crystal & symmetry & system & functional & remark & theoretical band gap [eV] & measured \\
\hline
Cd6S5Te & R3 & at 4.5 GPa & LDA & - & 1.02 & - \\
FeSi & P2_1/c, no. 14 & +0.8% uniaxial strain along [100] & PBEsol & - & 0.00 & unstrained FeSi (B20 cubic chiral, P213): band gap 0.06 eV (single crystal, electrical resistivity) \\
SrPdBr6 & R-3m & - & HSE06 & doubtful: it relaxed to a cell whose proportions differ from the given one's by over 8% & 1.58 & - \\
GeSi7 & Cm, no. 8 & -0.8% biaxial strain in the (010) plane & HSE06@PBE & - & 1.00 & - \\
CuS2TaO7 & Cmcm, no. 63 & - & r2SCAN & - & 0.87 & - \\
Sn2As2Te5 & P-3m1, no. 164 & P-3m1 order with 29% unlike pairs & LDA & - & 0.20 & - \\
FeC4O4 & Ibam, no. 72 & +1% uniaxial strain along [100] & rev-vdW-DF2 & - & 2.01 & - \\
As2SeTe2 & R-3m, no. 166 & - & optB88-vdW & - & 0.44 & As2SeTe2 (amorphous): optical gap 0.83 eV (298 K, photon energy where absorption coefficient is about 8 cm-1, optical transmission) \\
Nb4W3Mo2 & P-3m1 & - & LDA (VWN) & - & 0.00 & - \\
CsK2InBr4 & I4/mmm, no. 139 & at 1 GPa & GLLB-SC & - & 4.14 & - \\
Y5S6 & C2/m, no. 12 & +1.12% shear strain between [010] and [001] & AM05 & - & 0.00 & - \\
NbS3-I & P-1, no. 2 & +4.5% shear strain between [100] and [010] & HSE06+D3 & - & 1.18 & unstrained NbS3 (P-1): band gap 1.0 eV (photoconduction edge) \\